Within G₀W₀@r²SCAN, Ga3 K1 (space group I-4m2) is found to have a minimum direct G0W0 band gap (r2SCAN starting point) of 0.73 eV and a r2SCAN-based G0W0 direct–fundamental gap difference of 0.11 eV.
H2 K1 Nb1 O4 (space group Ama2) was studied in G₀W₀@r²SCAN, where its minimum direct G0W0 band gap (r2SCAN starting point) equals 4.78 eV and its r2SCAN-based G0W0 direct–fundamental gap difference equals 0.08 eV.
ordered In1.5Al0.5Se3 (space group Pm) was studied in G₀W₀@r²SCAN, where its minimum direct G0W0 band gap (r2SCAN starting point) equals 1.80 eV and its r2SCAN-based G0W0 direct–fundamental gap difference equals 0.08 eV.
Within G₀W₀@r²SCAN, N3 Ta1 Zn2 (space group Cmc2_1) (start: r²SCAN) is found to have a minimum direct G0W0 band gap (r2SCAN starting point) of 3.73 eV and a r2SCAN-based G0W0 direct–fundamental gap difference of 0.08 eV.
CaSb2O6 (space group P321) was studied in G₀W₀@r²SCAN, where its minimum direct G0W0 band gap (r2SCAN starting point) equals 4.51 eV and its r2SCAN-based G0W0 direct–fundamental gap difference equals 0.05 eV.
As2 Ca2 Cd1 (space group Cmc2_1) was studied in G₀W₀@r²SCAN, where its minimum direct G0W0 band gap (r2SCAN starting point) equals 1.86 eV and its r2SCAN-based G0W0 direct–fundamental gap difference equals 0.00 eV. In experiments on it, the band gap is 1.0 eV (UV/vis absorption).
Li2 O3 Si1 (space group Cmc2_1) was studied in G₀W₀@r²SCAN, where its minimum direct G0W0 band gap (r2SCAN starting point) equals 9.34 eV and its r2SCAN-based G0W0 direct–fundamental gap difference equals 0.36 eV.
Mg3MoN4 (space group I-42m) was studied in G₀W₀@r²SCAN, where its minimum direct G0W0 band gap (r2SCAN starting point) equals 4.27 eV and its r2SCAN-based G0W0 direct–fundamental gap difference equals 0.16 eV.
Within G₀W₀@r²SCAN, Be1 O4 Rh2 (space group Pnma) is found to have a minimum direct G0W0 band gap (r2SCAN starting point) of 2.19 eV and a r2SCAN-based G0W0 direct–fundamental gap difference of 0.05 eV.
Within G₀W₀@r²SCAN, Ge1 Pt1 S1 (space group Pca2_1) is found to have a minimum direct G0W0 band gap (r2SCAN starting point) of 2.01 eV and a r2SCAN-based G0W0 direct–fundamental gap difference of 0.60 eV.
Within G₀W₀@r²SCAN, Ca2BeAs2 (space group Ibam) is found to have a minimum direct G0W0 band gap (r2SCAN starting point) of 2.08 eV and a r2SCAN-based G0W0 direct–fundamental gap difference of 0.33 eV.
Within G₀W₀@r²SCAN, BaSrHf2O6 (space group Imm2) is found to have a minimum direct G0W0 band gap (r2SCAN starting point) of 6.16 eV and a r2SCAN-based G0W0 direct–fundamental gap difference of 0.12 eV.